DFT results

- CH4N2Se (P-421m, #113), biaxial ε_∥ = +2%, (001) plane: rVV10 volume 14.3 Å³ per atom
- TiCo (Pm-3m): vdW-DF volume 13.6 Å³ per atom
- TiWCo2Si4 (P2/m, #10): PET-OMat-S (machine-learned potential) volume 13.2 Å³ per atom
- LaCu3Al2 (P6/mmm): HSE12s lowest optical phonon at the zone centre (negative if imaginary) 44.54 cm⁻¹
- TaNiPt (C2/m, #12), biaxial ε_∥ = +2%, (001) plane: DFT-r2SCAN density of states within about 0.4 eV of the Fermi level 0.448 states/eV per atom, energy relative to the unstrained cell 15.81 meV/atom, mean in-plane stress, positive in tension 8.143 GPa
- Mg5Zn (Amm2, #38): DFT-r2SCAN volume 20.8 Å³ per atom
- delafossite LaCuO2 (R-3m, #166): vdW-DF computed band gap 2.75 eV
- Fe3SnTe2 (P63/mmc, #194): r²SCAN+rVV10 volume 21.3 Å³ per atom
- Co3Pt2Si5 (P4/mmm, #123): DFT-r2SCAN volume 11.9 Å³ per atom
- ZrAl2N (Cmmm, #65): DFT-PBEsol formation energy -0.68 eV per atom
- Zr10CrW (P-1), -1.6% biaxial strain in the (001) plane: DFT-PBEsol volume 20.3 Å³ per atom
- Li2CdSiSe2Te2 (Fmm2, #42): WC (remark: doubtful) electron effective mass 0.24 electron masses
- Co2NiCuAl4 (Amm2, #38): DFT-PBEsol density of states within about 0.2 eV of the Fermi level 0.501 states/eV per atom, shear modulus (Hill average) 82.94 GPa, Young's modulus (Hill average) 214.3 GPa, Poisson's ratio (Hill average) 0.292, longitudinal speed of sound in a polycrystal 6.782 km/s, transverse speed of sound in a polycrystal 3.675 km/s
- Sb2Te3 (P-3m1, #164), [1-100] axis strained uniaxially by +3%: HSE06+D3 computed smallest direct gap 0.481 eV, energy relative to the unstrained cell 5.148 meV/atom, uniaxial stress, positive in tension 1.676 GPa
- B19 WIr, [001] axis strained uniaxially by +2.4%: DFT-PBEsol volume 14.9 Å³ per atom; vs experiment: unstrained WIr (Pmma): volume 14.78 Å³/atom (diffraction)
- LaScPd2InGa (P2/m): DFT-PBEsol density of states within about 0.4 eV of the Fermi level 0.685 states/eV per atom
- fct FePt: PBEsol+SOC magnetic moment 1.58 μB per atom; vs experiment: net moment 1.7 μB/atom
- RuTe5 (Cmmm, #65): MACE-MPA-0 (machine-learned potential) (remark: doubtful: it relaxed to a cell whose proportions differ from the given one's by over 8%) volume 30.1 Å³ per atom
- Ge6S2SeTe3 (C2/m, #12): DFT-r2SCAN mean distance from the Ge site to its 6 nearest neighbours 2.863 Å
- MgAs2O6 (P-31m, #162): DFT-r2SCAN elastic constant C33 201.1 GPa, elastic constant C44 65.11 GPa, Poisson's ratio (Hill average) 0.251, longitudinal speed of sound in a polycrystal 7.467 km/s, transverse speed of sound in a polycrystal 4.305 km/s, elastic Debye temperature 661.9 K
- Rh8Cu (I4/mmm, #139), at p = 16 GPa: DFT (LDA) density of states within about 0.2 eV of the Fermi level 1.560 states/eV per atom
- Co3Cu3Sn2 (Pm, #6): BEEF-vdW density of states within about 0.2 eV of the Fermi level 0.671 states/eV per atom, spin polarisation near the Fermi level -9.70 %, largest spin moment on one atom 0.598 μB
- C4H8I4Sn (P-421c, #114), biaxial ε_∥ = +1%, (110) plane: r²SCAN+D3(BJ) volume 18.9 Å³ per atom; vs experiment: unstrained C4H8I4Sn (P-421c): volume 19.25 Å³/atom (298 K, diffraction)
- La3Pt2AuIn3 (P-62m): SevenNet-l3i5 (machine-learned potential) bulk modulus 81 GPa
- MnCd2 (P4/mmm): DFT-PBEsol (remark: not the ground state) density 7.340 g/cm³, mean distance to the nearest neighbour 2.747 Å, lattice constant a 4.649 Å, lattice constant c 2.929 Å, mean distance from the Cd site to its 10 nearest neighbours 3.000 Å
- VInO3 (P63/mmc, #194), same cell size and shape as VGaO3: DFT-PBEsol reflectance at 589 nm 13.24 %, refractive index at 589 nm 2.132, extinction coefficient at 589 nm 0.142, refractive index at 193 nm 2.174, extinction coefficient at 193 nm 0.926
- AuCrS2 (P2/c, #13): DFT-PBEsol (remark: not the ground state; without LO-TO splitting) highest zone-center phonon 397 cm⁻¹
- InCo5S8 (C2/m, #12): DFT-PBEsol density of states within about 0.4 eV of the Fermi level 0.544 states/eV per atom
- Rh4NiPtZn6 (I4/mmm): DFT-PBEsol formation energy -0.39 eV per atom
- CuAg (P21/m, #11): DFT-PBEsol formation energy 0.11 eV per atom
- Sc3Pt (Cmcm): AM05 (remark: doubtful: it includes the strain energy of another functional's geometry) formation energy -0.64 eV per atom
- NbMoCo (Cm), Cm order: DFT-HSE06 density of states within about 0.4 eV of the Fermi level 0.662 states/eV per atom